With PBEsol, we obtain for RuSnBa2O6 in C2/m a highest spin magnetic moment among all atomic sites of 1.242 μ_B.

With PBE+U, we obtain for orthorhombic EuLa<sub>3</sub>Pt<sub>2</sub>Al<sub>14</sub> in Imm2, no. 44 a highest spin magnetic moment among all atomic sites of 6.710 μ_B.

With vdW-DF-cx, we obtain for monoclinic ScAu<sub>2</sub>FeO<sub>4</sub> in C2/m, no. 12 ((001)-plane biaxial strain: -1%) a highest spin magnetic moment among all atomic sites of 3.823 μ_B.

With r2SCAN, we obtain for Rb2NaVO4 in P21/m a highest spin magnetic moment among all atomic sites of 0.000 μ_B.

Calculations on monoclinic MgFeMo<sub>2</sub>O<sub>8</sub> in C2/m, no. 12 with r2SCAN yield a highest spin magnetic moment among all atomic sites of 3.670 μ_B.

Calculations on orthorhombic Ni<sub>2</sub>AuAgF<sub>7</sub> in Imma, no. 74 with r2SCAN yield a highest spin magnetic moment among all atomic sites of 1.850 μ_B.

Calculations on orthorhombic Li<sub>2</sub>CoNiO<sub>4</sub> in Imma, no. 74 with r2SCAN yield a highest spin magnetic moment among all atomic sites of 1.090 μ_B.

With PBE, we obtain for hexagonal CsTiCl<sub>3</sub> (cesium titanium trichloride) in P6<sub>3</sub>/mmc, no. 194 ((0001)-plane biaxial strain: -1.5%) (remark: doubtful: the k-mesh, or the interpolation on it, may be too coarse) a highest spin magnetic moment among all atomic sites of 0.896 μ_B.

Calculations on SrGeCrNbO6 in F-43m (on the lattice of SrSnCrNbO6) with PBEsol yield a highest spin magnetic moment among all atomic sites of 2.527 μ_B.

Calculations on monoclinic MnB<sub>3</sub>C in P2<sub>1</sub>/c, no. 14 with PBE yield a highest spin magnetic moment among all atomic sites of 0.000 μ_B.

With PBE, we obtain for FeNiO2 in C2/m (+1% biaxial strain in the (100) plane) a highest spin magnetic moment among all atomic sites of 3.348 μ_B, a strain energy per atom of 0.787 meV atom⁻¹ and an average in-plane stress (tensile positive) of 1.546 GPa.

With HSE03, we obtain for AgCrS2 in R3m a highest spin magnetic moment among all atomic sites of 3.109 μ_B. When it is measured, the ordered moment is 2.66 μB (for Cr, at 1.5 K, by neutron diffraction, on a powder).

Calculations on Sr2MnO4 in I4/mmm (+1.6% biaxial strain in the (001) plane) with HSEsol yield a highest spin magnetic moment among all atomic sites of 2.954 μ_B. In experiments on unstrained Sr2MnO4 (K2NiF4 type, I4/mmm), the ordered moment is 2.42 μB (for Mn, along c, neutron diffraction).

With r2SCAN, we obtain for cubic Rb<sub>2</sub>LiNiF<sub>6</sub> in Fm-3m, no. 225 a highest spin magnetic moment among all atomic sites of 2.140 μ_B.

Calculations on orthorhombic CuF<sub>2</sub> (copper(II) fluoride) in Pbca, no. 61 (ε = +1% along [100], all other strain components zero) with r²SCAN+D3(BJ) yield a highest spin magnetic moment among all atomic sites of 0.742 μ_B, a strain energy per atom of 0.436 meV atom⁻¹ and a uniaxial tensile stress (negative in compression) of 1.287 GPa. As measured, CuF2 (P21/c) has an ordered moment of 0.75 μB (for Cu, at 1.9 K, by neutron diffraction, on a powder).

With PBE, we obtain for rhombohedral La<sub>2</sub>Co<sub>17</sub>C<sub>3</sub> in R-3m, no. 166 a highest spin magnetic moment among all atomic sites of 1.750 μ_B.

Calculations on cubic Sr<sub>2</sub>TiMnO<sub>6</sub> in Fm-3m, no. 225 (sheared by +5.4% between the [001] and [110] axes) with LDA yield a highest spin magnetic moment among all atomic sites of 2.495 μ_B, a strain energy per atom of 12.45 meV atom⁻¹ and a shear stress τ of 6.733 GPa.

With r2SCAN, we obtain for trigonal Na<sub>2</sub>Fe<sub>2</sub>C<sub>2</sub>O<sub>7</sub> in P-31c, no. 163 a highest spin magnetic moment among all atomic sites of 3.540 μ_B.

With LDA, we obtain for hexagonal MnSe (manganese selenide) in P6<sub>3</sub>/mmc, no. 194 (uniaxially strained by -0.5% along [0001]) a highest spin magnetic moment among all atomic sites of 3.659 μ_B.

Calculations on rhombohedral ScCrFeCoO<sub>6</sub> in R3, no. 146 (sheared by +1.5% between the [1-100] and [0001] axes) with HSE06 yield a highest spin magnetic moment among all atomic sites of 3.998 μ_B.

Calculations on tetragonal LiMnAsO<sub>4</sub> (lithium manganese arsenate) in I-4, no. 82 with PBE yield a highest spin magnetic moment among all atomic sites of 4.423 μ_B.

Calculations on tetragonal VWN<sub>2</sub>Se<sub>2</sub> in P4/mmm, no. 123 (+3% (001) biaxial strain, out-of-plane dimension fixed) with PBE+D3(BJ) yield a highest spin magnetic moment among all atomic sites of 1.157 μ_B, a strain energy per atom of 44.40 meV atom⁻¹ and an average in-plane stress (tensile positive) of 15.80 GPa.

With PBE, we obtain for tetragonal FeZnTe<sub>2</sub> in P-4m2, no. 115 a highest spin magnetic moment among all atomic sites of 2.686 μ_B.

Calculations on monoclinic CoOsO<sub>4</sub> in C2/m, no. 12 with PBE+U yield a highest spin magnetic moment among all atomic sites of 2.630 μ_B.

With PBE+U, we obtain for rhombohedral Mn<sub>2</sub>HfTiO<sub>6</sub> in R3, no. 146 a highest spin magnetic moment among all atomic sites of 4.521 μ_B.

Calculations on rhombohedral PbNi<sub>2</sub>V<sub>2</sub>O<sub>8</sub> (lead nickel vanadate) in R-3, no. 148 with PBE+U yield a highest spin magnetic moment among all atomic sites of 1.770 μ_B.

Calculations on Fe5Co2In12 in P-1 with PBE yield a highest spin magnetic moment among all atomic sites of 2.410 μ_B.

Calculations on orthorhombic Ta<sub>2</sub>VMn<sub>3</sub>Ga<sub>3</sub> in Ima2, no. 46 with PBE yield a highest spin magnetic moment among all atomic sites of 2.410 μ_B.

With r2SCAN, we obtain for triclinic FeAl<sub>2</sub>O<sub>4</sub>F in P1, no. 1 a highest spin magnetic moment among all atomic sites of 4.100 μ_B.

Calculations on Na2CoFeF6 in C2/m with HSE03 yield a highest spin magnetic moment among all atomic sites of 3.456 μ_B.

Calculations on monoclinic MnPS<sub>3</sub> (manganese phosphorus trisulfide) in C2/m, no. 12 with r2SCAN (remark: not the ground state) yield a highest spin magnetic moment among all atomic sites of 4.400 μ_B. Measurements on it find an ordered moment of 4.43 μB (monoclinic layered, antiferromagnetic, for Mn, neutron powder diffraction).

Calculations on orthorhombic AgNi<sub>3</sub>F<sub>7</sub> in Imma, no. 74 with PBE+U yield a highest spin magnetic moment among all atomic sites of 1.850 μ_B.